When BaCo₆Ni₃As₅ in P6₃/mmc is calculated with PBE, the volume is 14.7 Å³ per atom.

When Nb4Te7Se in Cm is calculated with r2SCAN+rVV10, the volume is 26.9 Å³ per atom.

When SnCdTeSe in P4/mmm (under an applied pressure of 1 GPa) is calculated with PBEsol, the volume is 26.3 Å³ per atom.

When TeO₂ in Ima2 is calculated with rev-vdW-DF2, the volume is 16.2 Å³ per atom. When TeO2 (P41212) is measured, the volume is 14.70 Å³/atom (diffraction).

When Sr₂LiAuIn₄ in Amm2 is calculated with r2SCAN, the volume is 26.0 Å³ per atom.

We ran r2SCAN on In₂BP₂As in I-4m2 and found that its volume is 21.2 Å³ per atom.

We ran PET-MAD-S 1.6 (machine-learned potential) on Mo₂WAl in P4/mmm and found that its volume is 15.4 Å³ per atom.

When ScAlO₃ in P2₁/m is calculated with r2SCAN, the volume is 11.8 Å³ per atom. In the lab, ScAlO3 (Pnma) shows a volume of 9.30 Å³/atom (293 K, diffraction).

We ran PBEsol on BaHg₂BiSb in P2₁/m and found that its volume is 30.9 Å³ per atom.

We ran PBEsol on Pb₅CdSe₃S₃ in P4/mmm and found that its volume is 26.2 Å³ per atom.

We ran optB88-vdW on C₂H₆Zn in P2₁/c and found that its volume is 9.9 Å³ per atom.

When NiAs-type MgTe in P63/mmc (+3% biaxial strain in the (0001) plane) is calculated with HSE06, the volume is 27.2 Å³ per atom. In experiments on unstrained MgTe (P63mc), the volume is 32.42 Å³/atom (diffraction).